Simulation summary

According to rigid-ion Morse (force field), the magnesium zinc oxide MgZnO2 (space group Cm) (biaxial ε∥ = +1.5%, (001) plane) has a total energy per atom referenced to zero strain of 2.471 meV per atom and an average of the two in-plane principal stresses (tension taken as positive) of 2.201 GPa.

At the PBEsol level, Ga3PAs2 (space group Pmm2) shows an atomic volume of 21.8 A^3/atom.

Measurements on unstrained SiO2 (quartz, P3121) find a band gap of 9.0 eV (approximate). According to LAK, β-tridymite silicon dioxide (space group P6_3/mmc) (uniaxial strain ε = -2.4% along [11-20]) has a theoretical energy gap of 5.50 eV.

According to PET-OMAD-S (machine-learned potential), the potassium tantalum niobium oxide K2TaNbO6 (space group Fm-3m) has an atomic volume of 12.7 A^3/atom.

At the PBE level, Mg3CO (space group Cmme) (under an applied pressure of 4 GPa) shows a maximum distance from O to its first-shell neighbors of 2.364 angstrom and a volumetric strain of -4.903 %.

According to PET-OMat-S (machine-learned potential), the zirconium titanium nitride Zr4TiN5 (space group R-3m) has a GH of 135.1 GPa, a Hill Young's modulus EH of 341.3 GPa, a c11 of 405.1 GPa, a c12 of 142.1 GPa, a c13 of 167.9 GPa and a c33 of 393.7 GPa.

According to PBE, the strontium calcium tin oxide Sr7CaSn8O24 (space group Pm-3m) has an atomic volume of 13.8 A^3/atom.

At the SCAN level, the calcium lead hafnium oxide CaPbHf2O6 (space group P4mm) shows a theoretical energy gap of 3.38 eV.

According to PBE, HgSn2SeTe2 (space group P-3m1) (biaxial ε∥ = -1.5%, (0001) plane) (remark: doubtful) has a total energy per atom referenced to zero strain of 2.596 meV per atom.

According to PET-OMat-S+D3(BJ) (machine-learned potential), β-Mg3As2 (space group P-3m1) has a compression modulus of 59 GPa.

According to PBE+D3(BJ), rock-salt lanthanum monoarsenide (space group Fm-3m) has a GH of 42.37 GPa, a Hill Young's modulus EH of 105.8 GPa, a c11 of 170.5 GPa, a c12 of 20.17 GPa and a c44 of 28.30 GPa.

At the MACE-MPA-0 (machine-learned potential) level, TiMoRh3Co3 intermetallic (space group P-4m2) (remark: without LO-TO splitting) shows a highest-frequency Γ mode without LO–TO splitting of 233 cm⁻¹.

In the lab, unstrained Te (crystalline tellurium (helical chains), P3121) shows a highest zone-centre phonon of 144 cm⁻¹ (Raman spectroscopy). According to PBE, trigonal Te (space group P3121) (-1.5% biaxial strain in the (10-10) plane) (remark: without LO-TO splitting) has a highest-frequency Γ mode without LO–TO splitting of 132 cm⁻¹.

At the PBE level, PbSi9 (space group I-4) shows a directionally averaged hole effective mass (harmonic mean) of 0.200 mₑ, a GH of 53.96 GPa, a Hill Young's modulus EH of 131.5 GPa, a c11 of 140.3 GPa and a c12 of 41.70 GPa.

According to PBEsol, the yttrium scandium indium nitride YSc2In2N5 (space group Cmmm) (remark: doubtful: it includes the strain energy of another functional's geometry) has a ΔE vs. I4mm order of 4.431 meV per atom.

According to PBE, SnCdSeTe (space group P4/mmm) (on the lattice of SnGeSeTe) (remark: without LO-TO splitting) has a highest-frequency Γ mode without LO–TO splitting of 124 cm⁻¹.

Experimentally, ZnO (P63mc) has a highest zone-centre phonon of 551.7 cm⁻¹ (single crystal, 10 K, inelastic neutron scattering). According to PET-OMat-S+D3(BJ) (machine-learned potential), ZnO (space group F-43m) (remark: without LO-TO splitting) has a highest-frequency Γ mode without LO–TO splitting of 378 cm⁻¹.

According to HSE06@PBE, Ga2AlP3 (space group I-4m2) (+1% uniaxial strain along [100], other dimensions held) has a theoretical energy gap of 2.25 eV.

According to PBEsol, the potassium lutetium silver iodide K2LuAgI6 (space group Fm-3m) has a directionally averaged hole effective mass (harmonic mean) of 0.459 mₑ.

According to HSE06, the cesium manganese telluride Cs2MnTe2 (space group Ibam) (uniaxial strain ε = -1.5% along [010]) has a highest spin magnetic moment among all atomic sites of 4.487 Bohr magnetons.

According to r2SCAN, B11 ZrAg (space group P4/nmm) has an E_f of -0.13 eV/atom.

In the lab, CdIn2Se4 (P-42m) shows a band gap of 1.55 eV (photocurrent spectral response in a photoelectrochemical cell). At the PBE0@PBE level, cadmium indium selenide (space group Fmm2) shows a theoretical energy gap of 2.22 eV.

At the PBE level, AlIn3PAs3 (space group Pm) (at 4.5 GPa) shows an electron band mass of 0.05 mₑ.

At the PBE level, zinc(II) sulfide (space group P6_422) shows a total energy per atom referenced to the zinc-blende (B3) structure of 187.1 meV per atom.

According to PBE, GaAuGeSe4 (space group I-4) (shear strain of +4.5% between the [001] and [100] directions) has an average distance from each atom to its closest neighbor of 2.453 angstrom, a min. Ga–1NN distance of 2.457 angstrom and a maximum distance from Ga to its first-shell neighbors of 2.486 angstrom.

According to rev-vdW-DF2, hafnium(IV) telluride (space group P-3m1) (remark: without LO-TO splitting) has a highest-frequency Γ mode without LO–TO splitting of 177 cm⁻¹.

According to PBEsol, Al2PN (space group P-4m2) has a theoretical energy gap of 0.00 eV.

At the GFN1-xTB (tight binding) level, Mo2W2S5Se3 (space group Pm) (uniaxial strain ε = -2.4% along [100]) shows a theoretical Eg^dir of 1.525 eV.

At the LAK level, Ta6AlSiC4 (space group P-6m2) shows a DOS near EF (about ±0.4 eV) of 0.306 states/eV per atom.

According to LDA, TiAgTeSe (space group R3m) (at 8 GPa) has an atomic volume of 19.1 A^3/atom.

As measured, SrRuO3 (orthorhombic perovskite, Pnma) at ambient pressure has a density of 6518 kg/m³. At the PBEsol level, monostrontium ruthenate (space group Cmcm) (under an applied pressure of 20 GPa) shows a length of lattice vector a of 3.133 angstrom, a lattice constant b of 9.464 angstrom, a c lattice constant of 7.272 angstrom, a crystal density of 7.292 g/cm3, an average distance from each atom to its closest neighbor of 2.038 angstrom and a min. O–1NN distance of 1.891 angstrom.

At the LDA level, Th3Pb2 intermetallic (space group P4/mbm) shows a DOS near EF (about ±0.2 eV) of 1.012 states/eV per atom.